Simulation summary

formula	space group	system	functional	remark	result	expt.
trigonal Rb3As2Br9	P-3m1, No. 164	Se_Br	the study of a defect (r2SCAN+rVV10, against HSE06's band edges, with one trapped carrier's self-interaction removed)	-	ΔEf of the defect at midgap under optimal growth conditions for its formation 0.52 eV; acceptor PL peak energy 0.63 eV; classical capture barrier 0.12 eV	-
rhombohedral Sr3YScO6	R-3c, No. 167	-	DFT-r2SCAN	-	formation energy per atom -3.37 eV per atom	-
monoclinic ScZr3C3	C2/m, No. 12	-	r2SCAN+rVV10	-	bulk modulus B 149 GPa	-
(010) monoclinic Ag2HgSiSeS3 surface	Cm, No. 8	-	DFT-r2SCAN	-	specific surface energy 0.34 J/m2	-
cubic KWO3	Pm-3m, No. 221	-	r2SCAN+rVV10	-	formation energy per atom -2.39 eV per atom	-
orthorhombic Ba2PbSi2O6(SO4)	Pnma, No. 62	-	DFT-r2SCAN	-	mass density 4.95 g/cm3; decomposition energy ΔEd (compound minus competing phases) 0 meV per atom; cohesive energy Ec 5.66 eV per atom	-
tetragonal ScPt8	I4/mmm, No. 139	-	DFT-r2SCAN	-	bulk modulus B 246 GPa	-
Lu2Mg3O6	C2/m	-	DFT-r2SCAN	-	G 79 GPa; Young's modulus E 196 GPa	-
tetragonal BaLa2ZnTe5	I4/mcm, No. 140	-	DFT-HSE06	-	volume per atom 33.3 Å3/atom	-
orthorhombic LiCuVO4	-	-	DFT-r2SCAN	-	largest local moment 0.67 Bohr magnetons; μ0M 0.00 T; energy by which FM order is favored over the best competing order -4 meV per magnetic atom	ordered moment 0.31 μB (orthorhombically distorted inverse spinel, single crystal, for Cu, elastic neutron diffraction), saturation moment per atom 0.1643 μB (single crystal, in a saturating field, along c, 1.3 K, pulsed-field magnetisation)
hexagonal Ta2Nb2C3As2	P63/mmc, No. 194	-	DFT-r2SCAN	-	formation energy per atom -0.52 eV per atom	-
ZrGeTe	P4/nmm	-	r2SCAN+rVV10	-	magnetic moment per atom 0.00 μB/atom	-
monoclinic HfTi4N5	C2/m, No. 12	-	DFT-r2SCAN	-	mass density 7.32 g/cm3; decomposition energy ΔEd (compound minus competing phases) 19 meV per atom; cohesive energy Ec 6.82 eV per atom; DOS at the Fermi level 0.40 per eV per atom	-
β-InSe	-	H_i	r2SCAN+rVV10, against HSE06's band edges	-	donor ionization energy 0.49 eV; acceptor level above the VBM 0.71 eV; deepest defect energy level (above the VBM or below the CBM, whichever is closer) 0.49 eV; E_f(H_i⁺, EF = E_VBM) 1.17 eV	-
(101) tetragonal PbCdBr4 surface	I41/a, No. 88	-	r2SCAN+rVV10	-	specific surface energy 0.26 J/m2	-
rhombohedral PbMg3Ti4O12	R-3, No. 148	-	DFT-r2SCAN	-	mass density 4.65 g/cm3	-
CoZr4(AsO4)6	Pc	-	r2SCAN+U	-	formation energy per atom -2.26 eV per atom	-
(0001) trigonal BaSrSiO4 surface	P3, No. 143	-	DFT-r2SCAN	may be polar	specific surface energy 1.55 J/m2	-
(013) orthorhombic YAgF4 surface	Pnma, No. 62	-	DFT-r2SCAN	-	specific surface energy 0.63 J/m2	-
(10-12) hexagonal Na2Cd surface	P63/mmc, No. 194	-	r2SCAN+rVV10	perhaps lowered by a distortion	specific surface energy 0.21 J/m2	-
brannerite CeTi2O6	-	-	DFT-r2SCAN	-	mass density 4.92 g/cm3; decomposition energy ΔEd (compound minus competing phases) 5 meV per atom; cohesive energy Ec 6.83 eV per atom	-
orthorhombic Ba2PdF6	Cmce, No. 64	-	r2SCAN+rVV10	-	magnetic moment per atom 0.00 μB/atom	-
trigonal CsBaAu2Sb2	P-3m1, No. 164	-	r2SCAN+rVV10	-	formation energy per atom -0.76 eV per atom	-
CoThN	P42/mmc	-	DFT-r2SCAN	-	mass density 10.57 g/cm3; decomposition energy ΔEd (compound minus competing phases) 271 meV per atom; cohesive energy Ec 6.03 eV per atom; DOS at the Fermi level 0.45 per eV per atom	-